DFT results

CdSb (Pbca) was studied in r2SCAN+D3 (remark: of the electrons alone, at long wavelengths), where its refractive index equals 4.51 and its birefringence equals 0.216. Experiment gives it a refractive index of 4.78 (at 3000 nm, greatest principal value, quoted from Zavetova). rock salt BaSe was studied in r2SCANh (remark: of the electrons alone, at long wavelengths), where its refractive index equals 2.14 and its birefringence equals 0.000. In the lab, it shows a refractive index of 2.23 (at 675 nm).